First-principles data

Lu3Si2F [P-4m2] was studied in GGA-PBE, where its near-Fermi-level density of states (DOS, window half-width ≈ 0.2 eV) equals 0.788 states/eV per atom.

When unstrained Ni (Fm-3m) is measured, the ordered moment is 0.62 μB (for Ni, neutron scattering). Ni (under biaxial strain of -1% in the (111) plane) was studied in GGA-PBEsol, where its near-Fermi-level density of states (DOS, window half-width ≈ 0.2 eV) equals 1.619 states/eV per atom, its average v<sub>F</sub> equals 2.870 10⁵ m/s, its spin polarisation in the vicinity of the Fermi level equals -79.28 %, its maximum local spin moment equals 0.613 Bohr magnetons, its strain-induced change in total energy equals 3.340 meV per atom and its direction-averaged in-plane stress σ<sub>ip</sub> (positive for tension) equals -5.134 GPa.

Within TPSS, α-SnO [P4/nmm] (-2.25% biaxial strain in the (001) plane) is found to have a near-Fermi-level density of states (DOS, window half-width ≈ 0.2 eV) of 0.065 states/eV per atom.

cubic Mg<sub>2</sub>Sn was studied in PBE+rVV10L, where its near-Fermi-level density of states (DOS, window half-width ≈ 0.2 eV) equals 0.103 states/eV per atom.

Within LDA, Pd is found to have a near-Fermi-level density of states (DOS, window half-width ≈ 0.2 eV) of 2.071 states/eV per atom and an average v<sub>F</sub> of 3.081 10⁵ m/s.

Within GGA-PBE, trigonal As1 Ca1 Cr2 P1 [P3m1, No. 156] (pressure: 4 GPa) is found to have a near-Fermi-level density of states (DOS, window half-width ≈ 0.2 eV) of 0.852 states/eV per atom, a spin polarisation in the vicinity of the Fermi level of 0.81 % and a maximum local spin moment of 2.334 Bohr magnetons.

Within WC, hcp Ir [P63/mmc] (-1.5% biaxial strain in the (11-20) plane) is found to have a near-Fermi-level density of states (DOS, window half-width ≈ 0.2 eV) of 1.186 states/eV per atom.

Within AM05, rhombohedral C1 Si1 Ti1 V1 [R3m, No. 160] is found to have a near-Fermi-level density of states (DOS, window half-width ≈ 0.2 eV) of 0.810 states/eV per atom and an average v<sub>F</sub> of 2.773 10⁵ m/s.

monoclinic Ag1 Au2 Co1 Sn4 [P2/m, No. 10] (+1% strain along [010], no Poisson relaxation) was studied in GGA-PBEsol, where its near-Fermi-level density of states (DOS, window half-width ≈ 0.2 eV) equals 0.546 states/eV per atom, its spin polarisation in the vicinity of the Fermi level equals -5.15 %, its maximum local spin moment equals 0.331 Bohr magnetons, its strain-induced change in total energy equals 0.825 meV per atom and its uniaxial stress (+ tensile, − compressive) equals 1.314 GPa.

monoclinic Co2 O4 Pd1 Pt1 [C2/m, No. 12] (under biaxial strain of +1% in the (010) plane) was studied in vdW-DF-cx, where its near-Fermi-level density of states (DOS, window half-width ≈ 0.2 eV) equals 0.202 states/eV per atom.

Within GGA-PBE, hexagonal La1 Pb2 Ru3 [P6/mmm, No. 191] is found to have a near-Fermi-level density of states (DOS, window half-width ≈ 0.2 eV) of 1.067 states/eV per atom, a spin polarisation in the vicinity of the Fermi level of -16.12 % and a maximum local spin moment of 0.277 Bohr magnetons.

rock-salt LaP [Fm-3m, No. 225] was studied in PBE+D4 (remark: doubtful), where its near-Fermi-level density of states (DOS, window half-width ≈ 0.2 eV) equals 0.111 states/eV per atom.

orthorhombic B2 Fe1 Ni1 [Amm2, No. 38] (under biaxial strain of +2.4% in the (001) plane) was studied in GGA-PBE, where its near-Fermi-level density of states (DOS, window half-width ≈ 0.2 eV) equals 0.395 states/eV per atom, its average v<sub>F</sub> equals 3.392 10⁵ m/s, its spin polarisation in the vicinity of the Fermi level equals 12.04 %, its maximum local spin moment equals 1.240 Bohr magnetons and its direction-averaged in-plane stress σ<sub>ip</sub> (positive for tension) equals 10.46 GPa.

monoclinic Rh1 Ru1 [C2, No. 5] was studied in GGA-PBEsol, where its near-Fermi-level density of states (DOS, window half-width ≈ 0.2 eV) equals 0.945 states/eV per atom.

HfTiTa2Si4 [Pmm2] was studied in rev-vdW-DF2 (remark: doubtful: the cell isn't fully relaxed), where its near-Fermi-level density of states (DOS, window half-width ≈ 0.2 eV) equals 0.503 states/eV per atom.

Within GGA-PBEsol, Fe2Pt3Ni3 [P-4m2] is found to have a near-Fermi-level density of states (DOS, window half-width ≈ 0.2 eV) of 0.847 states/eV per atom, a spin polarisation in the vicinity of the Fermi level of -56.34 % and a maximum local spin moment of 3.052 Bohr magnetons.

CaPt5 [P6/mmm] (-1% biaxial strain in the (11-20) plane) was studied in LDA, where its near-Fermi-level density of states (DOS, window half-width ≈ 0.2 eV) equals 0.559 states/eV per atom.

SrBeTiPb2 [P4/nmm, No. 129] (in the CaBeTiPb2 lattice) was studied in r2SCAN+rVV10, where its near-Fermi-level density of states (DOS, window half-width ≈ 0.2 eV) equals 0.311 states/eV per atom, its spin polarisation in the vicinity of the Fermi level equals -1.90 % and its maximum local spin moment equals 1.350 Bohr magnetons.

WTiO4 [Cmmm] was studied in LAK, where its near-Fermi-level density of states (DOS, window half-width ≈ 0.2 eV) equals 0.576 states/eV per atom.

Experimentally, CuZn (Pm-3m) has a shear modulus of 36.9 GPa (298 K, Hill average of single-crystal elastic constants, ultrasonic), a C11 of 129.1 GPa (experiment) and a C12 of 110 GPa (B2, single crystal, 298 K). Experimentally, CuZn (bcc) has a Young's modulus of 98.067 GPa (polycrystal). Within GGA-PBE, beta-brass (CuZn) [Pm-3m, No. 221] is found to have a near-Fermi-level density of states (DOS, window half-width ≈ 0.2 eV) of 0.252 states/eV per atom, an average v<sub>F</sub> of 13.40 10⁵ m/s, a modulus of rigidity (Hill average) of 32.97 GPa, a polycrystalline Young's modulus (Hill) of 90.50 GPa, an elastic stiffness constant C<sub>11</sub> of 125.6 GPa and an elastic stiffness constant C<sub>12</sub> of 114.9 GPa.

Within r²SCAN, PdPtSi2 [Pmn21] (+2% biaxial strain in the (001) plane) is found to have a near-Fermi-level density of states (DOS, window half-width ≈ 0.2 eV) of 0.231 states/eV per atom, a strain-induced change in total energy of 8.730 meV per atom and a direction-averaged in-plane stress σ<sub>ip</sub> (positive for tension) of 4.730 GPa.

Experiment gives unstrained MnPd2Sb (Fm-3m) an ordered moment of 4.4 μB (for Mn, magnetic and neutron diffraction study). L21 MnPd<sub>2</sub>Sb (under uniaxial strain of +1.6% in the [001] direction) was studied in GGA-PBEsol, where its near-Fermi-level density of states (DOS, window half-width ≈ 0.2 eV) equals 0.428 states/eV per atom, its average v<sub>F</sub> equals 5.367 10⁵ m/s, its spin polarisation in the vicinity of the Fermi level equals -14.86 %, its maximum local spin moment equals 3.926 Bohr magnetons, its strain-induced change in total energy equals -0.403 meV per atom and its uniaxial stress (+ tensile, − compressive) equals -0.338 GPa.

hexagonal C1 N2 Nb1 W2 [P-6m2, No. 187] (under biaxial strain of -2.4% in the (0001) plane) was studied in PBE+SOC, where its near-Fermi-level density of states (DOS, window half-width ≈ 0.2 eV) equals 0.272 states/eV per atom.

Within GGA-PBEsol, orthorhombic PtSi (sheared by +4.5% between the [001] and [100] axes) is found to have a near-Fermi-level density of states (DOS, window half-width ≈ 0.2 eV) of 0.238 states/eV per atom.